Computed values

| crystal | symmetry | system | experimental value | theory | remark | result |
|---|---|---|---|---|---|---|
| Sn2Ge3Si3 | Cm | - | - | HSE06@PBE | - | calculated band gap 0.70 eV |
| Pb2TiSnO6 | Pmm2, no. 25 | (010) biaxial strain, ε = +1.5% | - | vdW-DF-cx | - | conduction-band effective mass 0.64 m0 |
| gadolinium copper oxide | I4/mmm, no. 139 | - | a = 3.89, c = 11.8 Å (diffraction) | PBEsol | - | unit-cell parameter a 3.858 Å; c 11.78 Å; density 8.370 g cm⁻³; average nearest-neighbor distance 2.118 Å; shortest Gd–neighbor distance in the first coordination shell 2.260 Å; distance from gadolinium to the furthest atom in its first coordination sphere 2.260 Å |
| Sr2ZrSnO6 | I4/m, no. 87 | - | - | r²SCAN | - | formation energy per atom -3.09 eV/atom |
| Ba2LiOsO6 | Fm-3m, no. 225 | - | - | TPSS | - | density of states N(E) averaged over approximately EF ± 0.2 eV 0.428 states/eV per atom; spin polarisation near the Fermi level 78.87 %; largest atomic spin magnetic moment 0.410 Bohr magnetons |
| Ba6PbSnO2 | P4/mmm, no. 123 | - | - | HSE06 | - | calculated band gap 0.00 eV |
| Hf2ZrNbS8 | P-4m2, no. 115 | - | - | PBEsol | doubtful | density of states N(E) averaged over approximately EF ± 0.4 eV 0.316 states/eV per atom |
| LiLa4AuO8 | Cmmm, no. 65 | uniaxial strain ε = +4.5% along [001] | - | r²SCAN+D3(BJ) | doubtful | hole effective mass (harmonic mean over directions) 3.756 m0 |